Calculated properties

Calculations on SbTaSe4 (space group P-6m2) (-1% biaxial strain in the (0001) plane) with rev-vdW-DF2 yield a density of states within about 0.2 eV of the Fermi energy of 0.661 states/eV per atom, an energy relative to the unstrained structure of 2.362 meV atom⁻¹ and a direction-averaged in-plane stress σip (positive for tension) of -1.499 GPa. With GGA-PBE, we obtain for C5 Nb3 Ta2 (space group Amm2, No. 38) a density of states within about 0.2 eV of the Fermi energy of 0.835 states/eV per atom. With r²SCAN, we obtain for C5 Si4 Ta1 (space group R3m, No. 160) a density of states within about 0.2 eV of the Fermi energy of 0.240 states/eV per atom. Calculations on titanium(II) sulfide (space group Fm3̄m, No. 225) with PW91 yield a density of states within about 0.2 eV of the Fermi energy of 1.047 states/eV per atom and an average vF of 5.242 10⁵ m/s. Calculations on O6 Pb2 Ta1 Ti1 (space group I4/m, No. 87) (cell parameters taken from Ca₂TiTaO₆) with r²SCAN yield a density of states within about 0.2 eV of the Fermi energy of 0.254 states/eV per atom. Calculations on In3 Mg1 (space group Pm3̄m, No. 221) with GGA-PBEsol yield a density of states within about 0.2 eV of the Fermi energy of 0.390 states/eV per atom, an average vF of 12.79 10⁵ m/s, a GH of 9.56 GPa, a VRH Young's modulus of 26.81 GPa, a single-crystal elastic constant C11 of 55.70 GPa and a single-crystal elastic constant C12 of 41.02 GPa. With GGA-PBE, we obtain for antiperovskite Mn₃PdN (space group Pm3̄m, No. 221) (remark: not the ground state) a density of states within about 0.2 eV of the Fermi energy of 0.737 states/eV per atom, a spin polarisation near the Fermi level of 14.41 % and a maximum local spin moment of 2.523 μB. With PW91, we obtain for Ga1 In3 Pt2 (space group P4̄m2, No. 115) a density of states within about 0.2 eV of the Fermi energy of 0.414 states/eV per atom. Calculations on Au1 In1 Ni1 Zr2 (space group Cmmm, No. 65) with r²SCAN yield a density of states within about 0.2 eV of the Fermi energy of 0.533 states/eV per atom. Calculations on Fe3 Pd3 Pt2 (space group P4̄m2, No. 115) with LDA yield a density of states within about 0.2 eV of the Fermi energy of 1.004 states/eV per atom, a spin polarisation near the Fermi level of -53.53 % and a maximum local spin moment of 2.992 μB. With r²SCAN, we obtain for Yb2RbTlS2Se2 (space group R3m) (-3.6% biaxial strain in the (0001) plane, other dimensions held) (remark: doubtful) a density of states within about 0.2 eV of the Fermi energy of 1.420 states/eV per atom. Calculations on AuCu3-type YSn₃ (cell parameters taken from YIn₃) with r²SCAN yield a density of states within about 0.2 eV of the Fermi energy of 0.504 states/eV per atom, an average vF of 7.925 10⁵ m/s, a GH of 23.47 GPa, a VRH Young's modulus of 64.04 GPa, a single-crystal elastic constant C11 of 94.27 GPa and a single-crystal elastic constant C12 of 70.89 GPa. In experiments on Mn3 Sn1 (P63/mmc), the ordered moment is 3 μB (for Mn, by neutron diffraction). Calculations on Mn3 Sn1 (space group P6₃/mmc, No. 194) with r²SCAN yield a density of states within about 0.2 eV of the Fermi energy of 0.750 states/eV per atom, a spin polarisation near the Fermi level of -37.86 % and a maximum local spin moment of 3.104 μB. Calculations on TaNb2N3 (space group P-6m2) with LAK yield a density of states within about 0.2 eV of the Fermi energy of 0.043 states/eV per atom. Calculations on C3 Si2 (space group R3m, No. 160) with LDA yield a density of states within about 0.2 eV of the Fermi energy of 0.095 states/eV per atom. With PW91, we obtain for PtPdGe (space group P-62m) a density of states within about 0.2 eV of the Fermi energy of 0.240 states/eV per atom.